DFT results

Within PBE, Ba3TaTi2O9 (space group P4/mmm) (+1% uniaxial strain along [110]) (remark: doubtful) is found to have a maximum site-projected spin moment of 0.241 μB.

Within PBEsol, CuZn7O8 (space group Amm2, no. 38) is found to have a maximum site-projected spin moment of 0.548 μB.

CrVSe4 (space group Imma) (at 0.5 GPa) was studied in HSE06, where its maximum site-projected spin moment equals 2.932 μB.

HfZr2MoO8 (space group P-4m2, no. 115) was studied in LDA, where its maximum site-projected spin moment equals 0.001 μB.

Rb2Co3S4 (space group Fmmm) was studied in HSE06, where its maximum site-projected spin moment equals 1.031 μB.

Within HSEsol, WReTe4 (space group P-6m2, no. 187) (at 0.5 GPa) is found to have a maximum site-projected spin moment of 0.849 μB.

HfNi2Al2 (space group Pbcm, no. 57) was studied in PBE, where its maximum site-projected spin moment equals 0.000 μB.

Within mBJ, gaspéite (NiCO3) is found to have a maximum site-projected spin moment of 1.813 μB. Experiment gives it an ordered moment of 1.9 μB (for Ni, at 4.5 K, by neutron diffraction, on a powder).

Within PBE+U, EuSrNb2O7 (space group Cmc21) is found to have a maximum site-projected spin moment of 6.710 μB.

Within PBE, Zr10CrSb5 (space group I422, no. 97) is found to have a maximum site-projected spin moment of 1.070 μB.

RbFeBr4 (space group P4/mmm, no. 123) was studied in r2SCAN+rVV10, where its maximum site-projected spin moment equals 3.786 μB.

Within r²SCAN, CsKMnF4 (space group P4/mmm, no. 123) is found to have a maximum site-projected spin moment of 4.600 μB.

Within PBE+U, CuFeMo2O8 (space group C2/c, no. 15) is found to have a maximum site-projected spin moment of 4.290 μB.

V2Fe21B6 (space group Fm-3m) was studied in PBE, where its maximum site-projected spin moment equals 2.520 μB.

MnPS3 (space group C2/m) (+1.5% uniaxial strain along [010]) was studied in LDA+U, where its maximum site-projected spin moment equals 4.348 μB. As measured, unstrained MnPS3 (monoclinic layered, antiferromagnetic, C2/m) has an ordered moment of 4.43 μB (for Mn, neutron powder diffraction).

Within PBE, CoCr2O4 (space group F-43m, no. 216) is found to have a maximum site-projected spin moment of 2.817 μB.

Within PBE, Mg6VMn6 (space group C222) is found to have a maximum site-projected spin moment of 2.910 μB.

La2Co3Al9 (space group Cmcm, no. 63) was studied in PBE, where its maximum site-projected spin moment equals 0.000 μB.

Within r²SCAN, Sr4TiV3O12 (space group C2/m) is found to have a maximum site-projected spin moment of 1.080 μB.

Within PBE+U, Sc2BiFeO6 (space group Cm, no. 8) (+2% biaxial strain in the (001) plane) is found to have a maximum site-projected spin moment of 3.761 μB.

Within revTPSS, pyrophanite (MnTiO3) (space group R-3) is found to have a maximum site-projected spin moment of 4.379 μB. When it is measured, the ordered moment is 4.529 μB (for Mn, 5 K, neutron powder diffraction).

A two-dimensional (2D) nanosheet of MnMgSSe (on the lattice of MnFeSSe) was studied in HSE06, where its maximum site-projected spin moment equals 4.282 μB.

Within HSEsol, K4CrPtF12 (space group R-3m) (+1.5% biaxial strain in the (0001) plane, other dimensions held) is found to have a maximum site-projected spin moment of 1.723 μB.

Within PBE+U, Ca7NiIr2O12 (space group R32, no. 155) is found to have a maximum site-projected spin moment of 1.760 μB.

Cu2OSe (space group P-6m2, no. 187) was studied in HSE06, where its maximum site-projected spin moment equals 0.319 μB.

LiCrS2 (space group C2/m, no. 12) was studied in PBEsol, where its maximum site-projected spin moment equals 2.656 μB. Measurements on LiCrS2 (P-3m1) find an ordered moment of 2.26 μB (powder, for Cr, neutron diffraction).

Within SCAN, hexagonal YFeO3 (space group P6_3/mmc, no. 194) (+4.5% biaxial strain in the (0001) plane, other dimensions held) (remark: not the ground state) is found to have a maximum site-projected spin moment of 4.122 μB.

Within PBE, Co3O4 (space group Fd-3m, no. 227) (remark: not the ground state) is found to have a maximum site-projected spin moment of 2.410 μB. When it is measured, the ordered moment is 3.25 μB (for Co, 4.2 K, Co2+ site).

CsFeNiF5 (space group Imma, no. 74) was studied in PBE+U, where its maximum site-projected spin moment equals 3.770 μB.

MnV2O6 (space group C2/m, no. 12) (on the lattice of CoV2O6) was studied in PBEsol (remark: doubtful), where its maximum site-projected spin moment equals 3.521 μB.

Within r²SCAN, Li2SrV2O7 (space group Cmcm, no. 63) is found to have a maximum site-projected spin moment of 0.000 μB.

Within HSE06, RbNaCuBr4 (space group I-4m2, no. 119) is found to have a maximum site-projected spin moment of 0.556 μB.